DFT results

In experiments on CaAlSiH (P3m1), a = 4.133, c = 4.761 Å (powder).
Task: estimate the DFT-PBEsol result for CaAlSiH (P3m1, trigonal).
Answer: mass density 2.387 g cm⁻³, avg. NN distance rNN 2.088 Å, a-axis length 4.121 Å, unit-cell parameter c 4.547 Å and average Ca-site bond length (3 nearest neighbors) 2.400 Å